formula, symmetry, system, functional, result, measured
A-lanthanum(III) oxide, -, +1.5% biaxial strain in the (10-10) plane, r2SCAN+D4, cell volume per atom 16.5 Å3/atom, unstrained La2O3 (Ia-3): volume = 18.62 Å³/atom (diffraction)
bismuth antimonide Bi₅Sb₃, "R3m, rhombohedral", -, PET-OMAD-S (machine-learned potential), C44 23.31 GPa; VRH Poisson's ratio 0.279; longitudinal wave velocity of the polycrystalline aggregate 2.655 km s⁻¹; aggregate shear-wave velocity VS 1.470 km s⁻¹; Debye temperature derived from elastic moduli 152.3 K, -